Simulation summary

We ran DFT-r2SCAN on Pb3CdSeTe3 [Amm2] and found that its computed energy band gap is 0.58 eV. When a neutral Sn vacancy (site 1 of 4) in SnSi2 [P3m1] (36-atom cell, Sn-rich) is calculated with DFT-PBEsol, the defect formation energy is 2.23 eV. We ran MACE-MPA-0+D3(BJ) (machine-learned potential) on CdHgZn2Se4 [Pm] and found that its E$_{form}$ is -0.51 eV atom⁻¹. When Hf2TiNbN4 [Pmn21] is calculated with DFT-PBE, the density of states N(E) averaged over approximately E$_F$ ± 0.4 eV is 0.363 states/eV per atom. When the (11$\bar{2}$0) surface of rhombohedral ZnAl [R$\bar{3}$m] (7.2 Å film) is calculated with WC (remark: doubtful: it includes the strain energy of another functional's geometry), the surface energy is 1.13 J/m^2. We ran DFT-PBEsol on the (010) surface of orthorhombic Ni$_2$GeSi [Pmc2$_1$] (5.7 Å film) and found that its vacuum work function is 4.49 eV. We ran DFT-r2SCAN on cubic SrTiO$_3$ and found that its average volume per atom is 11.9 Å3/atom. When it is measured, the volume is 11.85 Å³/atom (diffraction). We ran DFT-PBEsol on trigonal Co$_2$Cu [P$\bar{3}$m1] and found that its c$_{13}$ is 107.0 GPa, its c$_{33}$ is 379.3 GPa, its c$_{44}$ is 74.48 GPa, its max. atomic spin moment m$_s$ is 1.578 μ_B, its VRH Poisson's ratio is 0.303 and its polycrystalline longitudinal elastic wave velocity v$_l$ is 5.960 km s⁻¹.